DFT results

* HfMoNb2Ge2 [I4mm, no. 107]: PET-MAD-S 1.6 (machine-learned potential) mean atomic volume 17 Å³/atom
* PtAl6Si2 [P-62m, no. 189]: r2SCAN phonon-limited basal-plane resistivity at 300 K 24.26 micro-ohm cm, phonon-limited resistivity along the c axis at 300 K 8.688 micro-ohm cm, electron-phonon interaction constant lambda 0.423, 300 K electron mean free path 11.28 nm
* Mo [Im-3m], +0.8% biaxial strain in the (110) plane: r2SCAN mean atomic volume 16 Å³/atom [observed: unstrained Mo (Im-3m): volume = 15.58 Å³/atom (diffraction)]
* BeZn4S4Se [Imm2, no. 44]: PET-OMat-S (machine-learned potential) G_VRH 35.18 GPa, aggregate Young's modulus Y (VRH) 90.38 GPa, ν_VRH 0.285, longitudinal wave velocity of the polycrystalline aggregate 5.374 km s⁻¹, S-wave velocity of the polycrystalline material 2.949 km s⁻¹, Debye temperature ΘD from the average sound velocity 362.9 K